1. Au3MnTi4 (P4/mmm, No. 123): GGA-PBEsol theoretical band gap Eg 0.00 eV
2. Hg2Cd2SeTe3 (P3m1, No. 156): r2SCAN meta-GGA theoretical band gap Eg 0.00 eV
3. AuPd2Te6 (P-31m, No. 162), 67% unlike-species pairs, P-31m ordering: HISS theoretical band gap Eg 0.00 eV
4. Al5Cu2Ag2Co (Cm, No. 8): HSE06 hybrid DFT theoretical band gap Eg 0.00 eV
5. C2H4Sb4 (P2_1/c, No. 14), +2% equibiaxial strain in (010): r2SCAN meta-GGA theoretical band gap Eg 0.00 eV
6. Sc4WMn5 (P4/mmm), no spin: HSE06 hybrid DFT theoretical band gap Eg 0.00 eV
7. In2Ba2O5 (Ima2, No. 46), +2% [010] uniaxial strain: DSH theoretical band gap Eg 3.12 eV; vs measured: In2Ba2O5 (Ima2): optical gap 2.94 eV (at an unstated temperature, by diffuse reflectance spectroscopy, on a polycrystal)
8. Cs2KIrO6 (Fm-3m): HSE06 hybrid DFT theoretical band gap Eg 1.48 eV
9. Ti3SnSe6Te2 (P3m1, No. 156), under an applied pressure of 4.5 GPa: rev-vdW-DF2 theoretical band gap Eg 0.00 eV
10. CaSnZn2O4 (Pmm2): HSE06 hybrid DFT theoretical band gap Eg 2.31 eV
11. Bi2SrS4 (Cmcm, No. 63): HSE06 hybrid DFT theoretical band gap Eg 1.60 eV
12. Sr2SnP2 (Immm): r2SCAN meta-GGA theoretical band gap Eg 0.00 eV
13. Sn3Pd2Cu6Sb (Pmm2, No. 25): vdW-DF-cx theoretical band gap Eg 0.00 eV
14. Sr2Pd2Al (Fdd2), -1% biaxial strain in the (001) plane: DFT-LDA theoretical band gap Eg 0.00 eV
15. LaPd4Al3 (C2/m), +2% biaxial strain in the (0001) plane: HSE06 hybrid DFT theoretical band gap Eg 0.00 eV
16. Ge2SeTe, 2D slab: N12-SX (remark: doubtful: it relaxed to a cell whose proportions differ from the given one's by over 8%) theoretical band gap Eg 1.28 eV